r2SCAN meta-GGA gives intermetallic AcNiAl in No. 189 a cell volume per atom of 22 Å3/atom.
r2SCAN+rVV10 predicts that Li2PdCl6 in C2/m has a cell volume per atom of 21 Å3/atom.
r2SCAN meta-GGA gives potassium sodium vanadium oxide (KNa2VO4) in No. 121 a cell volume per atom of 15 Å3/atom.
r2SCAN meta-GGA predicts that CaICl in No. 129 has a cell volume per atom of 29 Å3/atom.
r2SCAN+rVV10 predicts that lanthanum cobalt antimonide (LaCoSb2) in No. 129 has a cell volume per atom of 24 Å3/atom.
r2SCAN+rVV10 gives Ra2CuO2I in No. 166 a cell volume per atom of 30 Å3/atom.
r2SCAN meta-GGA predicts that Y2NiIn in Pmc21 has a cell volume per atom of 24 Å3/atom.
r2SCAN meta-GGA predicts that C15 NaPt2 in Fd-3m has a cell volume per atom of 18 Å3/atom. As measured, NaPt2 (Fd-3m) has a volume of 17.45 Å³/atom (diffraction).
r2SCAN meta-GGA gives nickel cadmium boride (Ni7Cd2B7) in No. 74 a cell volume per atom of 10 Å3/atom.
r2SCAN+rVV10 gives cesium cadmium oxide (Cs2Cd2O3) in No. 12 a cell volume per atom of 21 Å3/atom.
r2SCAN+rVV10 predicts that cesium lanthanum zinc telluride (CsLaZnTe3) in No. 63 has a cell volume per atom of 38 Å3/atom. Experiment gives CsLaZnTe3 (Cmcm) a volume of 37.97 Å³/atom (153 K, diffraction).
r2SCAN meta-GGA gives Mg2CuIn in Fm-3m a cell volume per atom of 19 Å3/atom.